Computed values

[optB88-vdW] LaAu2ZnGa (space group F222) (remark: doubtful: it relaxed to a cell whose proportions differ from the given one's by over 8%): density of states within about 0.4 eV of the Fermi level = 0.585 states/eV per atom
[DFT-r2SCAN] MgLaRhSi2 (space group I-4m2), Al substituting for Si, 1 in 10: density of states within about 0.4 eV of the Fermi level = 0.524 states/eV per atom
[r²SCAN+SOC] Hf2V2C3N (space group Pmmm), Va_{V}^{0} defect (next to 4 C and 2 N), supercell of 32 atoms: density of states within about 0.4 eV of the Fermi level = 0.446 states/eV per atom
[vdW-DF2] Fe5Si3 (space group P63/mcm), Sb substituting for Fe (15-fold site), 1 in 20: density of states within about 0.4 eV of the Fermi level = 0.781 states/eV per atom, spin polarisation near the Fermi level = -42.45 %, largest spin moment on one atom = 1.918 μB
[HISS] Pt2CuAl3 (space group P-4m2), Ge_{Al} defect (next to 4 Pt), substitution level 1/12: density of states within about 0.4 eV of the Fermi level = 0.309 states/eV per atom
[DFT-PBEsol] Pt2Sn3 (space group P6_3/mmc), Ni_{Sn} defect (10-fold site), 16.7% Ni doping: density of states within about 0.4 eV of the Fermi level = 0.574 states/eV per atom, spin polarisation near the Fermi level = -15.28 %, net spin moment of the cell = 0.611 μB, largest spin moment on one atom = 0.425 μB
[DFT-HSE06] BaCaFe2O6 (space group P4/mmm), Cd_{Ca} defect, substitution level 1/4: density of states within about 0.4 eV of the Fermi level = 0.092 states/eV per atom, spin polarisation near the Fermi level = 97.89 %, net spin moment of the cell = 32 μB, largest spin moment on one atom = 3.598 μB
[TM] BiTeS2O (space group P4/nmm), Te_{Bi}^{0} defect, supercell of 40 atoms: density of states within about 0.4 eV of the Fermi level = 0.183 states/eV per atom
[DFT-r2SCAN] Cu2Al5 (space group R-3m), Sn_{Al} defect (next to 12 Al), substitution level 1/35: density of states within about 0.4 eV of the Fermi level = 0.334 states/eV per atom
[DFT-HSE06] HfAuAg (space group P4/nmm), Ga_{Au} defect, substitution level 1/8: density of states within about 0.4 eV of the Fermi level = 0.343 states/eV per atom
[HISS] hexagonal tantalum heminitride (space group P-31m): density of states within about 0.4 eV of the Fermi level = 0.266 states/eV per atom
[DFT-r2SCAN] Zr7C2N5 (space group P-1), neutral Zr vacancy (next to 6 N), 28-atom cell: density of states within about 0.4 eV of the Fermi level = 0.217 states/eV per atom
[WC] hcp Co (space group P63/mmc): density of states within about 0.4 eV of the Fermi level = 1.018 states/eV per atom, spin polarisation near the Fermi level = -42.13 %, largest spin moment on one atom = 1.641 μB; vs experiment: ordered moment = 1.71 μB (powder, for Co)
[r²SCAN+D3(BJ)-ATM] Ti7Al6 (space group R-3m), Vac_{Ti}^{0} defect (16-fold site), supercell of 52 atoms: density of states within about 0.4 eV of the Fermi level = 0.744 states/eV per atom
[r²SCAN-L] Hf3Pt2NiAl3 (space group P31m): density of states within about 0.4 eV of the Fermi level = 0.356 states/eV per atom
[WC] Nb6Mo5Mn (space group Immm): density of states within about 0.4 eV of the Fermi level = 0.684 states/eV per atom
[DFT (LDA)] NbIrCo4 (space group F-43m), Ni substituting for Co, 1 in 16: density of states within about 0.4 eV of the Fermi level = 1.500 states/eV per atom, spin polarisation near the Fermi level = -40.83 %, net spin moment of the cell = 18.09 μB, largest spin moment on one atom = 1.179 μB
[DFT-r2SCAN] Ta (space group Im-3m): density of states within about 0.4 eV of the Fermi level = 1.287 states/eV per atom
[HISS] Y7Rh3 (space group P6_3mc): density of states within about 0.4 eV of the Fermi level = 0.826 states/eV per atom
[DFT-PBEsol] Hf2MoPtSi2 (space group Pmn2_1), Zr_{Hf} defect (9-fold site), substitution level 1/8: density of states within about 0.4 eV of the Fermi level = 0.565 states/eV per atom
[DFT-r2SCAN] MnFeSi2 (space group Fm-3m): density of states within about 0.4 eV of the Fermi level = 0.715 states/eV per atom
[DFT-HSE06] Ti2Cu3Al (space group P6_3/mmc), Ga_{Al} defect, substitution level 1/6: density of states within about 0.4 eV of the Fermi level = 0.400 states/eV per atom, spin polarisation near the Fermi level = -1.43 %, net spin moment of the cell = 20.7 μB, largest spin moment on one atom = 1.376 μB
[DFT-r2SCAN] Sc4GeSe3 (space group I4/mmm), Vac_{Se}^{0} defect (site 1 of 2), supercell of 32 atoms: density of states within about 0.4 eV of the Fermi level = 0.420 states/eV per atom
[DFT-PBEsol] MgRh2Si (space group P4/mmm), Rh_{Mg}^{0} defect, supercell of 32 atoms: density of states within about 0.4 eV of the Fermi level = 0.374 states/eV per atom